formula; space group; system; theory; remark; result; lab value
LuAu2GaS4; I-4; -; MVS; -; average electron effective mass 0.27 m0; -
CaInSn4; C2/m; -; GGA-PBEsol; -; volume per atom 26.7 Å^3/atom; -
GaAl2N3; P3m1; -2% biaxial strain in the (0001) plane; PBEsol+D3(BJ); -; calculated minimum vertical band gap 3.147 eV; GaAl2N3 (alloy, P63mc): band gap = 4.87 eV (film, optical transmittance and reflectance)
Al2BP3; P3m1; -; AM05; -; calculated minimum vertical band gap 1.301 eV; -
GaAl3N3P; Cm; -3% biaxial strain in the (010) plane; r²SCAN; without LO-TO splitting; highest phonon wavenumber at q = 0 (without LO–TO splitting) 697 cm-1; -
WRu2Pt; P4/mmm; -; SevenNet-0 (machine-learned potential); -; volume per atom 14.8 Å^3/atom; -
rock-salt NbC; Fm-3m; +2.25% uniaxial strain along [111]; MEAM (force field); -; "elastic strain energy 8.266 meV/atom; applied uniaxial stress (σ > 0 for tension) 10.00 GPa"; -
strontium metatantalate; C2/m; strained +3.6% in shear between [100] and [010]; r²SCAN; -; calculated minimum vertical band gap 4.674 eV; unstrained SrTa2O6 (orthorhombic, Pnma): band gap = 4.4 eV
Sn3S2SeTe3; R3; -; HISS; -; calculated Eg 0.00 eV; -
Zn2CdHgS3Se; Amm2; (100) biaxial strain, ε∥ = +2.25%, ε⊥ = 0; revTPSS; -; calculated Eg 0.54 eV; -
Cu2AlGaO4; P-3m1; 1/1 SL; GGA-PBEsol; -; "arithmetic mean of the Voigt and Reuss shear moduli 70.62 GPa; Young's modulus (Voigt–Reuss–Hill average) 186.6 GPa; max. Γ phonon freq. (computed cell) 775.4 cm-1; Poisson's ratio from the Hill-averaged bulk and shear moduli 0.321; longitudinal sound velocity vl (polycrystalline) 6.844 km s⁻¹; isotropic aggregate VS 3.512 km s⁻¹"; -
β-Ga2O3; C2/m; +3% biaxial strain in the (010) plane; vdW-DF3-opt1; -; volume per atom 11.1 Å^3/atom; unstrained Ga2O3 (C2/m): volume = 10.44 Å³/atom (273 K, diffraction)
Mg3HgO4; P-43m; -; vdW-DF3-opt1; -; lowest ω_opt(Γ) (< 0 if imaginary) 92.22 cm-1; -
Zr4CN; I-4m2; -; HISS; -; calculated Eg 0.00 eV; -
HfTa2Mo3C6; P4/mmm; -; DFT-LDA; doubtful: it includes the strain energy of another functional's geometry; E_f -0.34 eV atom⁻¹; -
SrAu2GeS2Se2; C2; -; r²SCAN; -; lowest ω_opt(Γ) (< 0 if imaginary) 37.02 cm-1; -
Hf3Nb5Ru4; I4/mmm; -2% strain applied along the [001] axis; r²SCAN; -; "unit-cell parameter a 4.537 Å; lattice parameter c 20.02 Å; volumetric mass density 11.32 g/cm^3; avg. NN distance rNN 2.788 Å; min. Nb–1NN distance 2.758 Å; maximum first-shell bond length around niobium 3.208 Å"; -
Fr2AgAsCl6; Fm-3m; (001) in-plane biaxial strain of -2.4%; GGA-PBEsol; -; "lowest ω_opt(Γ) (< 0 if imaginary) 38.36 cm-1; direction-averaged optical dielectric constant 5.513; directionally averaged long-wavelength refractive index 2.348; ne − no -0.130"; -
ZrAgGa2; P4/mmm; (001) in-plane biaxial strain of -1.5%; GGA-PBEsol; without LO-TO splitting; highest phonon wavenumber at q = 0 (without LO–TO splitting) 229 cm-1; -
arsenopyrite-type iridium pernitride; -; +2.4% strain applied along the [010] axis; r²SCAN; -; volume per atom 9.3 Å^3/atom; -
Ti5W; P4/mmm; -; GGA-PBEsol; -; E_f 0.07 eV atom⁻¹; -
MnPdNi4; F-43m; -; GGA-PBEsol; without LO-TO splitting; highest phonon wavenumber at q = 0 (without LO–TO splitting) 428 cm-1; -
KYTe2; R-3m; -; r²SCAN+rVV10; -; volume per atom 35.0 Å^3/atom; -
EuP2O4I; P4/mmm; -; r²SCAN; -; "density of states N(E) averaged over approximately EF ± 0.2 eV 0.451 states/eV per atom; DOS spin polarization near EF 70.17 %; maximum spin magnetic moment on a single atom 6.348 μB"; -